V2SnSrO8 [P-3m1, No. 164] was studied in r2SCAN (remark: without LO-TO splitting), where its highest zone-center phonon frequency equals 983 cm-1.
Cs4BeAs2 [R-3m] (on the lattice of Cs4BeP2) was studied in r2SCAN+D3(BJ)-ATM, where its computed band gap equals 1.44 eV.
Within PBEsol, Ca3SrGe4 [Cm, No. 8] (+2% [100] uniaxial strain, lateral dimensions fixed) is found to have a lowest optical phonon at the zone centre (negative if imaginary) of 81.31 cm⁻¹.
Within r2SCAN, Nb5TaNa2O16 [P1, No. 1] is found to have a lowest optical phonon at the zone centre (negative if imaginary) of 69.98 cm⁻¹, a mean electronic relative permittivity of 4.926 and a long-wavelength refractive index (mean over directions) of 2.220.
Within HSE06, InAg2 [Immm, No. 71] is found to have a volume of 19.4 Å³/atom.
Mg2GeO4 [Imma] was studied in r2SCAN, where its mean electron effective mass equals 0.38 m_e.
In experiments on BiNbO4 (P-1), the optical gap is 3.36 eV (at an unstated temperature, by diffuse reflectance, on a polycrystal). BiNbO4 [Cm] was studied in HSE06, where its computed smallest direct gap equals 4.520 eV.
Bi2YLa [R-3m, No. 166] (+1% biaxial strain in (10-10), no Poisson relaxation) was studied in r2SCAN, where its mean distance to the nearest neighbour equals 3.230 Å, its shortest distance from La to its first shell of neighbours equals 3.314 Å and its longest distance from La to its first shell of neighbours equals 3.329 Å.